Computed values

Q: What does HSE06 give for kesterite-type CZGS?
A: The calculated min. direct gap is 1.91 eV.
Measurements on it find a band gap of 2.11 eV (10 K, optical transmission).

Task: estimate the HSE06 result for monoclinic CdP4 (cadmium tetraphosphide) (P2_1/c).
Answer: calculated min. direct gap 1.22 eV, calculated SOC-corrected band gap 1.03 eV and theoretical density 3.80 g/cm³
Experimentally, CdP4 (P21/c) has a band gap of 1.15 eV (monoclinic, polycrystal, thermal gap from electrical measurements, resistivity and Hall constant), a band gap of 0.91 eV and a density of 3.9 g/cm³ (monoclinic).

Task: estimate the HSE06 result for HoAlO3 (Pnma) (remark: 4f levels left out).
Answer: calculated min. direct gap 7.66 eV

Task: estimate the HSE06 result for rhombohedral Cd2CaSrO4 (R-3m).
Answer: calculated min. direct gap 3.27 eV and calculated SOC-corrected band gap 3.26 eV

Q: What does HSE06 give for CaC2-III (C2/m)?
A: The calculated min. direct gap is 4.14 eV, the theoretical density is 2.19 g/cm³ and the formation energy with respect to competing phases is 95 meV atom⁻¹.
Experiment gives CaC2 (C2/m) a density of 2.17 g/cm³ (III, X-ray density).

Q: What does r²SCANh give for Ca3In2O6 (Pmc21)?
A: The calculated min. direct gap is 3.72 eV, the calculated SOC-corrected band gap is 3.72 eV, the theoretical density is 5.11 g/cm³ and the formation energy with respect to competing phases is 32 meV atom⁻¹.

Q: What does HSE06 give for trigonal In4Sc2O9 (P-3c1)?
A: The calculated min. direct gap is 4.13 eV and the calculated SOC-corrected band gap is 4.01 eV.

Task: estimate the HSEsol result for orthorhombic TaIBr4 (Pmmn).
Answer: calculated min. direct gap 2.95 eV, theoretical density 4.12 g/cm³ and formation energy with respect to competing phases 45 meV atom⁻¹

Task: estimate the HSE06 result for tetragonal Ga2CuAsTe2 (I-4m2).
Answer: calculated min. direct gap 0.87 eV

Task: estimate the HSE06 result for orthorhombic BiTaO4 (bismuth orthotantalate) (Pbcn).
Answer: calculated min. direct gap 4.20 eV and calculated SOC-corrected band gap 3.37 eV
In experiments on BiTaO4 (phase not stated), the band gap is 2.7 eV. In experiments on BiTaO4 (P-1), the band gap is 3.06 eV (powder, UV-vis diffuse reflectance).

Q: What does HSE06 give for SmInS3 (Pmc21) (remark: 4f levels left out)?
A: The calculated min. direct gap is 2.37 eV.

Task: estimate the HSE06 result for MgCd4Se5 (I-4).
Answer: calculated min. direct gap 1.94 eV